crystal  symmetry  theory  volume [Å³ per atom]  experiment
NiTi11O24  Immm, no. 71  HSE06 hybrid DFT  10  -
Zr2O3Te  Pca21  r2SCAN+rVV10  16  -
Hf18Si19  Pmma, no. 51  r2SCAN meta-GGA  17  -
NiAlO(AsO4)  P-1  r2SCAN+U  10  -
weberite-type La3TaO7  -  r2SCAN meta-GGA  15  -
Cs5In(CN2)3  P1  r2SCAN meta-GGA  25  -
Al4BiSb3  I-42m, no. 121  r2SCAN+rVV10  30  -
HgPtO2  P6_3/mmc, no. 194  r2SCAN+rVV10  16  -
ScCo6Ge6  P6/mmm, no. 191  r2SCAN meta-GGA  13  -
Ga2Al4O9  P3c1, no. 158  HSE06 hybrid DFT  9  -
BaLa2Sc2Si2S  P4/nmm, no. 129  r2SCAN meta-GGA  28  -
Zr5Al13Ge2  I4/m, no. 87  r2SCAN meta-GGA  17  -
Ba5PbBi6O17F  P1  r2SCAN meta-GGA  17  -
LaAgSe  Pnma, no. 62  r2SCAN meta-GGA  27  -
CsPa6Te2  I4/mmm, no. 139  r2SCAN+rVV10  28  -
Pb2O3  P2_1/c, no. 14  r2SCAN meta-GGA  16  volume 15.28 Å³/atom (diffraction)
Lu2Co2Ga  Immm, no. 71  DFT (PBEsol)  17  -
Y2CoSe  Cmcm  r2SCAN meta-GGA  23  -
YIrGe  Pnma, no. 62  r2SCAN meta-GGA  19  -
AgInGe2O6  C2/c  HSE06 hybrid DFT  13  -
Ta2N3  P-3m1, no. 164  r2SCAN meta-GGA  12  -
Ag2Al2TeS3  C2  r2SCAN+rVV10  23  -
LaAlSi  I4_1md, no. 109  r2SCAN meta-GGA  23  -
ordered Ba0.25Sr1.75InO3Cl  Cm, no. 8  r2SCAN+rVV10  17  -
Pd3B  C2/m, no. 12  r2SCAN meta-GGA  13  Pd3B (Pnma): volume 12.49 Å³/atom (diffraction)
Y12Co35AuB24  Cmmm, no. 65  r2SCAN meta-GGA  11  -
Er3PdCu  R3  r2SCAN meta-GGA  23  -
MgF2  I41/amd  DFT (PBEsol)  12  MgF2 (P42/mnm): volume 10.88 Å³/atom (diffraction)
MnIn2  P4/mmm, no. 123  r2SCAN meta-GGA  23  -
SiO2  I4_1/amd, no. 141  r2SCAN meta-GGA  9  SiO2 (P3121): volume 12.56 Å³/atom (diffraction)
CeMgZr3N6  Cmc2_1, no. 36  r2SCAN meta-GGA  13  -
Mg17OsS18  P4/mmm  r2SCAN+rVV10  17  -